## rutile-type IrO2, ruthenium incorporated on the iridium sublattice (RuIr), 1 in every 8 substituted
PBEsol results
electronic density of states near the Fermi level (within about 0.4 eV): 0.466 states/eV per atom

## La2IrPt3Ga4 [P-4m2], neutral hydrogen interstitial (H_i), supercell size: 30 atoms
PBEsol results
electronic density of states near the Fermi level (within about 0.4 eV): 0.547 states/eV per atom

## Ba3Ga2 [P4/mbm]
PBEsol results
electronic density of states near the Fermi level (within about 0.4 eV): 1.238 states/eV per atom

## Ti3Rh3Pt3CuPd2 [P-1]
r2SCAN results
electronic density of states near the Fermi level (within about 0.4 eV): 0.513 states/eV per atom
G_VRH: 111.7 GPa
polycrystalline Young's modulus (Hill): 289.1 GPa
enthalpy of mixing ΔH_mix from the Pmmm end members TiRhPtPd and TiRhPtCu: -0.311 meV atom⁻¹
VRH Poisson's ratio: 0.293
aggregate compressional wave velocity VP: 5.485 km/s

## VCo2Si3 [R3m], platinum incorporated on the cobalt sublattice (Pt_Co) (next to 7 Si and 1 V), 1 in every 8 substituted
r2SCAN results
electronic density of states near the Fermi level (within about 0.4 eV): 0.310 states/eV per atom

## CaRh2Al2 [P4/nmm]
PBEsol results
electronic density of states near the Fermi level (within about 0.4 eV): 0.382 states/eV per atom

## ZrTiMoCu [F-43m], tantalum incorporated on the titanium sublattice (TaTi), 1 in every 8 substituted
PBEsol results
electronic density of states near the Fermi level (within about 0.4 eV): 0.781 states/eV per atom

## HfNb2IrO8 [Cmmm], neutral O interstitial, 24-atom cell
OFR2 results
electronic density of states near the Fermi level (within about 0.4 eV): 0.078 states/eV per atom

## La3Ni8Sn [Cm], neutral Ni vacancy (site 4 of 4), 36-atom cell
LDA results
electronic density of states near the Fermi level (within about 0.4 eV): 0.766 states/eV per atom

## Ti6Ga2C [P-62m], neutral hydrogen interstitial (H_i), supercell size: 27 atoms
SOGGA11 results
electronic density of states near the Fermi level (within about 0.4 eV): 0.802 states/eV per atom

## α-Cr, substitutional antimony (SbCr), 1 in every 32 substituted
HISS results
electronic density of states near the Fermi level (within about 0.4 eV): 0.346 states/eV per atom

## Fe3Ge [Pm-3m]
LDA results
electronic density of states near the Fermi level (within about 0.4 eV): 1.117 states/eV per atom
spin polarization near the Fermi level: -56.20 %
maximum site-projected spin moment: 2.096 μB
measured: ordered moment = 2.2 μB (for Fe, magnetization and Mossbauer spectroscopy)